* orthorhombic LaNbO4 (lanthanum orthoniobate) (Cmc21): r2SCAN+D3(BJ) (remark: doubtful: it includes the strain energy of another functional's geometry) formation energy -3.41 eV per atom
* AlB2-type tungsten diboride: hybrid DFT (HSE06) volume 8.7 Å³ per atom [measured: volume = 8.03 Å³/atom (diffraction)]
* tetragonal Ba1 Ca4 Cd1 (P4/mmm), -3% (001) biaxial strain: HSEsol density of states within about 0.2 eV of the Fermi level 0.977 states/eV per atom
* NbRh2Al3 (P4/mmm): DFT (r2SCAN) lowest optical phonon at the zone centre (negative if imaginary) 116.4 cm⁻¹
* orthorhombic ZrGeO4 (zirconium orthogermanate) (Cmmm): hybrid DFT (HSE06) calculated band gap 3.07 eV
* tetragonal Cl4 Cu1 Sc1 (I-4): PET-OMAD-S (machine-learned potential) formation energy -1.49 eV per atom
* tetragonal In1 Ru2 W1 (P4/mmm): DFT (PBEsol) (remark: without LO-TO splitting) highest zone-center phonon frequency 193 cm⁻¹
* cubic Ag1 Pd3 (Pm-3m), -2.25% (001) biaxial strain: DFT (PBEsol) lowest optical phonon at the zone centre (negative if imaginary) 141.9 cm⁻¹
* tetragonal Nb1 Pd2 Zn3 (P4mm): DFT (PBEsol) bulk modulus 148 GPa
* tetragonal Mn2 Ta1 (I4/mmm): hybrid DFT (HSE06) calculated band gap 0.00 eV
* Ta2Mo (P4/mmm): DFT (PBEsol) resistivity at 300 K 10.8 μΩ cm
* WTi3C4 (Pmm2): hybrid DFT (HSE06) formation energy -0.15 eV per atom
* monoclinic Ca2 Ga3 Ge1 (Cm): PET-OMAD-S (machine-learned potential) (remark: without LO-TO splitting) highest zone-center phonon frequency 206 cm⁻¹
* orthorhombic Ge1 Ni5 (Cmmm): MACE-MPA-0 (machine-learned potential) formation energy -0.16 eV per atom
* alpha-copper indium selenide, at a pressure of 1 GPa: hybrid DFT (HSE06) calculated band gap 0.80 eV [measured: CuInSe2 (chalcopyrite, I-42d) at ambient pressure: band gap = 1.02 eV (approximate)]
* orthorhombic Cd1 Se2 Te1 Zn2 (Cmc21): DFT (r2SCAN) formation energy -0.72 eV per atom
* orthorhombic Zn2SiO4 (zinc orthosilicate) (Pbam): DFT (r2SCAN) hole mass (harmonic mean over directions) 1.163 m_e
* tetragonal Hf1 S8 Sn2 Zr1 (I-4m2): hybrid DFT (HSE06) calculated band gap 1.89 eV
* Ru2AgNi (P4mm): DFT (r2SCAN) volume 13.8 Å³ per atom
* orthorhombic BaO2 (barium dioxide) (Cmcm), -3.6% [010] uniaxial strain, lateral dimensions fixed: DFT (PBEsol) energy relative to the unstrained cell 3.155 meV/atom, uniaxial stress, positive in tension -1.402 GPa
* rhombohedral Cl1 Li4 N1 (R-3m), +0.5% (0001) biaxial strain: GLLB-SC (remark: doubtful) mean electron effective mass 0.49 electron masses
* hexagonal Ca1 Ga3 Pd2 (P6/mmm): PET-MAD-S 1.6 (machine-learned potential) shear modulus (Hill average) 44.51 GPa, Young's modulus (Hill average) 114.5 GPa, elastic constant C11 132.2 GPa, elastic constant C12 50.28 GPa, elastic constant C13 66.49 GPa, elastic constant C33 190.1 GPa
* trigonal Ga2 Pt2 Sc1 Sr1 (P-3m1): DFT (r2SCAN) volume 20.7 Å³ per atom
* rhombohedral Cd6 Mg1 S7 (R3m): DFT (PBEsol) (remark: doubtful) mean electronic relative permittivity 6.004, long-wavelength refractive index (mean over directions) 2.450